monoclinic Ba$_{2}$Ag$_{2}$Te$_{2}$Se (No. 12) | DFT-r2SCAN | mean distance from the Te site to its 2 nearest neighbours: 2.767 Å
tetragonal LuSnO (No. 129) | HSE12s | volume: 19 Å³/atom
tetragonal BaLaS$_{2}$H (No. 129) | DFT-PBEsol | formation energy: -1.6 eV/atom
hexagonal Pd$_{2}$Si (No. 194) | DFT-PBEsol | volume: 14 Å³/atom [measured: Pd2Si (P-62m): volume = 13.94 Å³/atom (diffraction)]
cubic Cs$_{3}$SF (No. 221) | TM | electron effective mass: 0.29 m_e
PtCoNi (P3m1) | DFT-HSE06 | density of states within about 0.2 eV of the Fermi level: 0.384 states/eV per atom | spin polarisation near the Fermi level: -30.25 % | largest spin moment on one atom: 2.187 μB
cubic Zn$_{6}$NAsBi$_{2}$ (No. 225) | DFT-PBEsol | volume: 19 Å³/atom
monoclinic Sn$_{4}$Hg$_{2}$S$_{3}$Te$_{3}$ (No. 6), under 3 GPa | DFT-r2SCAN | volume: 28 Å³/atom
Fe5Co (P2/m) | DFT-PBEsol | density of states within about 0.2 eV of the Fermi level: 0.834 states/eV per atom | spin polarisation near the Fermi level: 23.60 % | largest spin moment on one atom: 2.381 μB
tetragonal Ti$_{2}$Al$_{2}$WRu$_{3}$ (No. 99) | DFT-r2SCAN | volume: 14 Å³/atom
tetragonal ScNbMnFe (No. 131) | MS-PBEl | density of states within about 0.2 eV of the Fermi level: 0.830 states/eV per atom | largest spin moment on one atom: 0.004 μB
orthorhombic Pt$_{2}$Co$_{3}$Rh (No. 25) | DFT-PBEsol (remark: doubtful: two programs disagree under PBEsol) | density of states within about 0.2 eV of the Fermi level: 1.254 states/eV per atom | spin polarisation near the Fermi level: -32.85 %
monoclinic ZrMoWO$_{8}$ (No. 8), under 12 GPa | revTPSS | hole mass (harmonic mean over directions): 1.734 m_e
Re4Fe2PtNi3 (P4mm) | PBEsol+DMFT | largest lasting moment of a d shell in the paramagnet: 1.677 μB | largest instantaneous moment of a d shell: 2.215 μB
monoclinic HfZr$_{3}$Se$_{12}$ (No. 8), +3% axial strain in the [010] direction | r2SCAN+D3(BJ) | volume: 24 Å³/atom
cubic CoPSe (No. 198), in the unit cell of CoPS | DFT-PBEsol | shear modulus (Hill average): 148.4 GPa | Young's modulus (Hill average): 371.7 GPa | elastic constant C11: 514.9 GPa | elastic constant C12: 117.9 GPa | elastic constant C44: 122.0 GPa